CaIn2Sb [P4/mmm] by PBEsol → cell volume per atom 26 Å3/atom
NpRh2Ge2 [I4/mmm] by HSE06 → cell volume per atom 18 Å3/atom
K2AgAuTe2 [P-6m2] by r2SCAN → cell volume per atom 32 Å3/atom
Y2Pt2In [P4/mbm], (001) in-plane biaxial strain of -1.5% by SevenNet-l3i5 (machine-learned potential) → cell volume per atom 22 Å3/atom
HfVNi4 [Pmmn] by LDA → cell volume per atom 12 Å3/atom
VCo3 [P6_3/mmc] by MEAM (force field) → cell volume per atom 11 Å3/atom [measured: VCo3 (P6/mmm): volume 11.21 Å³/atom (diffraction)]
CsCl-type CdO, at p = 3 GPa by r2SCAN → cell volume per atom 12 Å3/atom [measured: CdO (Fm-3m) at ambient pressure: volume 12.95 Å³/atom (diffraction)]
BaMg2P2O8 [P-3], (0001) in-plane biaxial strain of -1% by PBEsol → cell volume per atom 15 Å3/atom
Ru2Ni2Cu2AlGa [P4mm] by r2SCAN → cell volume per atom 12 Å3/atom
TiVO4 [I-4m2] by PBEsol → cell volume per atom 11 Å3/atom
YSc2InN [P4/mmm], (100) in-plane biaxial strain of -1.5% by MACE-MPA-0 (machine-learned potential) → cell volume per atom 19 Å3/atom
Lu2Sc6SbAs7 [Imm2], uniaxial strain ∥ [010]: +2% by PBEsol → cell volume per atom 21 Å3/atom
Zn2Gd [Fd-3m], uniaxial strain ∥ [110]: +2% by PET-OMat-S (machine-learned potential) → cell volume per atom 20 Å3/atom
C6H12Cl2HgN4S3 [P-1] by SevenNet-0+D3(BJ) (machine-learned potential) → cell volume per atom 11 Å3/atom
Fe3Ni5 [R-3m], at p = 7.5 GPa by r2SCAN → cell volume per atom 11 Å3/atom
ordered AlP0.2Sb0.8 [R3m], (0001) in-plane biaxial strain of +0.5% by r2SCAN → cell volume per atom 28 Å3/atom
ZrPt7 [Fm-3m], +1.5% uniaxial strain along [111] by EAM (force field) → cell volume per atom 16 Å3/atom
marcasite-type NiSe2 [Pnnm] by PBEsol → cell volume per atom 17 Å3/atom [measured: NiSe2 (Pa-3): volume 17.65 Å³/atom (diffraction)]
Sc5SnS4 [I4/m] by PBEsol → cell volume per atom 19 Å3/atom
Sn8GePb7 [P-4], at p = 0.5 GPa by MACE-MPA-0 (machine-learned potential) → cell volume per atom 37 Å3/atom
Y2RuNiGe4 [Amm2] by vdW-DF2 → cell volume per atom 20 Å3/atom
SiN2 [Pa-3], (001) in-plane biaxial strain of +1.2% by PET-OMAD-S+D3(BJ) (machine-learned potential) → cell volume per atom 7 Å3/atom
Mn2NbVO8 [P2/m] by r2SCAN → cell volume per atom 10 Å3/atom
LiMgCu12Al2 [Imm2] by PET-OMat-S (machine-learned potential) → cell volume per atom 12 Å3/atom
urea (CH4N2O) [P-421m] by MACE-MPA-0+D3(BJ) (machine-learned potential) → cell volume per atom 9 Å3/atom [measured: volume 9.11 Å³/atom (293 K, diffraction)]
Sc6In2CN [P4/mmm] by r²SCAN+rVV10 → cell volume per atom 18 Å3/atom
C9H14Cl6N2O4 [P2_1] by rVV10 → cell volume per atom 12 Å3/atom [measured: volume 12.39 Å³/atom (293 K, diffraction)]
NbWCN [Pm], (001) in-plane biaxial strain of -1.5% by PET-MAD-S 1.6 (machine-learned potential) → cell volume per atom 13 Å3/atom
h-ZrRuP [P-62m], -1% biaxial strain in the (11-20) plane by r2SCAN → cell volume per atom 15 Å3/atom
Ta2NbRe4 [C2/m] by HSE12s → cell volume per atom 16 Å3/atom
post-aragonite CaCO3, at p = 4 GPa by rSCAN → cell volume per atom 10 Å3/atom [measured: CaCO3 (R-3c) at ambient pressure: volume 12.23 Å³/atom (298 K, diffraction)]
LiCdI3 [C2/m] by rev-vdW-DF2 → cell volume per atom 37 Å3/atom